Benchmark for huntite-type GdAl3(BO3)4

Volume
- calculated, PBE: 9.33 Å³/atom
- calculated, r2SCAN: 9.07 Å³/atom
- calculated, PBE+U: 9.33 Å³/atom
- expt.: 9.06 Å³/atom (diffraction)

Band gap
- calculated, r2SCAN: 4.47 eV
- calculated, HSE06: 7.22 eV
- calculated, PBE: 2.86 eV
- expt.: 7.08 eV (optical gap, UV transmission cut-off edge)